Computed values

| Formula | Symmetry | Case | Method | Remark | Result | experimental value |
|---|---|---|---|---|---|---|
| Mn₂SiWO₇ | Cm | - | PET-OMat-S (machine-learned potential) | - | bulk modulus 96 GPa | - |
| ordered Mg₀.₂₅Zn₀.₇₅O | Amm2 | -1% uniaxial strain along [100] | PBE | - | hole mass (harmonic mean over directions) 0.612 m_e | - |
| Bi2RuAlO6 | Fm-3m | - | WC | doubtful | net magnetic moment 0.1 μB per atom | - |
| B2 PtTi | - | - | PBEsol | - | density of states within about 0.2 eV of the Fermi level 1.400 states/eV per atom; mean Fermi velocity 3.947 10⁵ m/s | - |
| Mg₇HgS₆Se₂ | Cm | - | PBE | - | formation energy -1.2 eV per atom | - |
| GeTiO4 | Cmmm | - | MACE-MPA-0 (machine-learned potential) | - | shear modulus (Hill average) 111.4 GPa; Young's modulus (Hill average) 279.2 GPa; Poisson's ratio (Hill average) 0.253; longitudinal speed of sound in a polycrystal 8.212 km/s; transverse speed of sound in a polycrystal 4.720 km/s; elastic Debye temperature 719.4 K | - |
| ordered Ga₀.₇₅Al₀.₂₅As | Pm | - | GFN1-xTB (tight binding) | - | volume 23 Å³ per atom | - |
| YGaAl2N4 | P-42m | - | PET-OMat-S (machine-learned potential) | - | bulk modulus 154 GPa | - |
| calcium dichloride | Fm3̄m | +1% biaxial strain in the (001) plane | PBEsol | - | volume 25 Å³ per atom | unstrained CaCl2 (Pnnm): volume 28.09 Å³/atom (diffraction) |
| rock-salt potassium bromide | - | at 3 GPa | MACE-MPA-0 (machine-learned potential) | - | volume 32 Å³ per atom | KBr (Fm-3m) at ambient pressure: volume 35.69 Å³/atom (diffraction) |
| rock-salt tin(II) selenide | - | +1.5% biaxial strain in the (001) plane | rev-vdW-DF2 | - | energy relative to the unstrained cell 5.051 meV/atom; mean in-plane stress, positive in tension 1.936 GPa | - |
| Se | P3121 | - | vdW-DF-cx | - | elastic constant C33 102.1 GPa; elastic constant C44 40.28 GPa; Poisson's ratio (Hill average) 0.233; longitudinal speed of sound in a polycrystal 3.298 km/s; transverse speed of sound in a polycrystal 1.946 km/s; elastic Debye temperature 221.8 K | Se (amorphous): Poisson's ratio 0.315 (ultrasonic sound velocity), longitudinal speed of sound 1.83 km/s, transverse speed of sound 0.96 km/s (290 K); Se (hexagonal, P3121): Debye temperature 150 K |